First-principles data

Calculations on Cl|Si5|NC at +1.5% strain with 12×10¹² holes per cm² with our DFT code (LDA, rigid bands) yield a Stark shift ΔEg of -50 meV, an applied gate bias of -2.27 V and a t_CET of 1.68 nm.

Calculations on CuY₂CsO₄ [P-6m2, No. 187] with r2SCAN+rVV10 yield a theoretical bandgap of 2.33 eV.

With HSE (32% exact exchange), we obtain for strained Al₂₂Ga₂₆N₄₈:Sn with ε = −2% an energy above the strain-free binary end members of 56 meV per cation.

With VASP (PBEsol with hybrid band edges), we obtain for Be-doped GaAs (10^19 cm⁻³) grown at 875 °C with an anion share of 0.5 a common logarithm of the number of holes per cubic centimeter of 19.00, a thermal ionisation energy of the acceptor of 0.0202 eV, a log10 dopant solubility [cm^-3] of 20.15 and a supersaturation (μ − μ_sat) of -0.521 eV.

Calculations on NiScGe [Pnma, No. 62] with r2SCAN yield a ρ_calc of 6.34 g/cm³, an E_hull (compound itself excluded from the hull) of -59 meV/atom, a cohesive energy of the solid of 5.04 eV atom⁻¹ and a DOS at the Fermi level of 0.43 per eV per atom.

Calculations on Bi₃Ni₉As₈ [R-3m, No. 166] with r2SCAN yield a ρ_calc of 8.83 g/cm³, an E_hull (compound itself excluded from the hull) of 44 meV/atom, a cohesive energy of the solid of 3.80 eV atom⁻¹ and a DOS at the Fermi level of 0.49 per eV per atom.

With PBEsol, we obtain for Hf/(AlN)_12/GaN (ε = −2.4%, In in channel layer 2) (remark: planes in order from the GaN) a sheet density of 33.5 10¹²/cm², a ⟨ΦB⟩ of 1.69 eV, a minimum nitride-plane buckling of 0.59 Å, a depth of the 2DEG of 3.56 Å and a subband spacing of 1.10 eV.

Calculations on LaAuAl3 [I4mm] with PBE yield a ρ_calc of 6.57 g/cm³, an E_hull (compound itself excluded from the hull) of -66 meV/atom, a cohesive energy of the solid of 4.18 eV atom⁻¹ and a DOS at the Fermi level of 0.26 per eV per atom.

With our DFT code (PBEsol), we obtain for Al2O3: α-Al2O3 with 1 C and 2 H added, structure 656609 an E − E_start of -7.07 eV.

With r2SCAN+rVV10, we obtain for full-Heusler TiFe₂Si a ρ_calc of 6.97 g/cm³, an E_hull (compound itself excluded from the hull) of -50 meV/atom and a cohesive energy of the solid of 5.45 eV atom⁻¹.

Calculations on AlNaGe₂O₆ [R3, No. 146] with r2SCAN yield a theoretical bandgap of 4.02 eV.

With r2SCAN, we obtain for Co₂Mg₃O₆ [C2/m, No. 12] a magnetic moment of 0.00 Bohr magnetons per atom.

With r2SCAN, we obtain for W₂TaB₄ [Immm, No. 71] a magnetic moment of 0.00 Bohr magnetons per atom.

With r2SCAN, we obtain for TbNa₃Cl₆ [P-31c, No. 163] a mean atomic volume of 25.5 Å^3/atom.

Calculations on Pt₃LuB [P4mm, No. 99] with r2SCAN yield an E_f of -0.98 eV atom⁻¹.

Calculations on the (112) surface of Ba3Ga3SiH [Imm2] with r2SCAN+rVV10 yield a surface formation energy of 0.63 J m-2.

With the free ion's multiplets, we obtain for AmO [Fm-3m] a theoretical free-ion effective moment per f ion at 300 K of 1.1 μ_B.

With PySCF (B3LYP, small basis), we obtain for HF with trifluoroacetic acid, 120 °C, 20000 Pa (remark: the pressure is the additive's, beside 1,000 Pa of HF) a helper-assisted transition-state energy on nitride of -0.44 eV, a branching fraction of the additive-assisted channel in nitride etching of 1, a log10 of the nitride removal rate by etching (nm/min) of 0.42 and a base-10 logarithm of the selectivity for nitride of 6.67.

With r2SCAN+U, we obtain for a neutral vacancy on the O sublattice (VO) in MnSr₂SbO₆ [I4/m, No. 87] (O-rich regime) a formation energy of 4.03 eV.

Calculations on the half-Heusler RuZrSb(110) surface with r2SCAN+rVV10 yield a work function φ of 3.99 eV.

With our DFT code (rVV10), we obtain for the SiO₂ cancrinite framework at a temperature of 365 K and a pressure of 3 bar (20% Xe, balance Kr, regeneration at 0.02 bar) a working capacity Δq of 0.566 mmol/g.

With our DFT code (PBEsol), we obtain for Ge: the Ge(001) surface with 3 O and 2 H added, structure a45d47 an E − E_start of -0.31 eV.

Calculations on CsCl-type ZnY with r2SCAN+rVV10 yield a theoretical bandgap of 0.00 eV. Experimentally, ZnY (Pm-3m) has a band gap of 0 eV (a metal, no gap).

Calculations on Al₅CuNd₃ [P2/m, No. 10] (spin-unpolarized) with r2SCAN yield a ρ_calc of 5.16 g/cm³ and a DOS at the Fermi level of 0.487 per eV per atom.

With r2SCAN, we obtain for V₂ScNa₃O₈ [P-3m1, No. 164] an E_f of -2.70 eV atom⁻¹.

Calculations on interstitial H in LaEuPd6 [P4/mmm] with r2SCAN yield a binding energy (BE) of one additional H atom of 0.35 eV, a lattice volume expansion due to a single hydrogen interstitial of 3.4 Å3 and a change in total magnetic moment of the cell on adding one H atom of 0.01 μ_B.

With r2SCAN, we obtain for CaHPO₄ [Cmc2₁, No. 36] a mean atomic volume of 11.6 Å^3/atom. Experiment gives CaHPO4 (P1) a volume of 11.05 Å³/atom (diffraction).

With SRH generation in a device model with HSE06 levels and capture coefficients, we obtain for Ca in a 800 nm thick Ga₁₄In₂₂N₃₆ layer doped to 4 × 10¹⁷ cm⁻³ a common logarithm of the dark current of -15.0 A/cm².

Calculations on (Al, Si)-codoped Ru (10-12) twin grain boundary with VASP (PBEsol) yield a work of separation per unit area of 5.86 J m-2, an embrittling potency ΔE_emb of 0.489 eV per solute and a grain boundary excess volume per unit area of 0.738 Å.

With r2SCAN, we obtain for the (331) surface of BaPaIr2 [Fm-3m] (another cut) (remark: perhaps lowered by a distortion) a surface formation energy of 0.30 J m-2.

With GW (G0W0 from r2SCAN), we obtain for PdBa₂O₃ [Immm, No. 71] a theoretical bandgap of 1.76 eV.

With VASP (PBEsol), we obtain for GaP doped to 10^18.1 cm⁻³ with beryllium, grown at 480 °C in 10^−3.5 bar of hydrogen with the anion chemical potential a fraction 0.8 of the way from the anion-poor to the anion-rich limit, and subsequently annealed at 350 °C (remark: an upper limit) a log10 of the compensating charge concentration in cm⁻³ of 12.